rVV10 predicts that tantalum disulfide (Fmm2) (Fmm2 symmetry before geometry optimization) has a ΔH_f of -1.14 eV/atom. In experiments on TaS2 (P63/mmc), the formation enthalpy is -354 kJ/mol (powder, Kubaschewski's thermochemical tables). r²SCAN+rVV10 gives Pt2Co3Si4 (P3m1) a ΔH_f of -0.21 eV/atom. PBEsol predicts that YbGa2Al2 (I4/mmm) has a ΔH_f of -0.42 eV/atom. r²SCAN predicts that Ca3BeGe6 (Pm) has a ΔH_f of -0.26 eV/atom. PBEsol gives TaPtSi (P-62m) a ΔH_f of -0.72 eV/atom. MS-PBEl gives BaZnIn (P-6m2) (remark: doubtful: it includes the strain energy of another functional's geometry) a ΔH_f of -0.33 eV/atom. r²SCAN+rVV10 gives CrAl (Fd-3m) a ΔH_f of -0.16 eV/atom. r²SCAN gives Zn3Pt2Ga4 (C2/m) a ΔH_f of -0.31 eV/atom. HSE06 gives LaIrPtSi2 (P4/nmm) a ΔH_f of -1.27 eV/atom. LDA predicts that V2Os (P-3m1) (remark: doubtful: it includes the strain energy of another functional's geometry) has a ΔH_f of -0.29 eV/atom. AM05 predicts that chalcopyrite CdSiAs2 (I-42d) has a ΔH_f of -0.11 eV/atom. Experiment gives it a formation enthalpy of -74.5 kJ/mol, or -0.193 eV/atom. PBEsol predicts that TiCo3B2 (P6/mmm) has a ΔH_f of -0.53 eV/atom.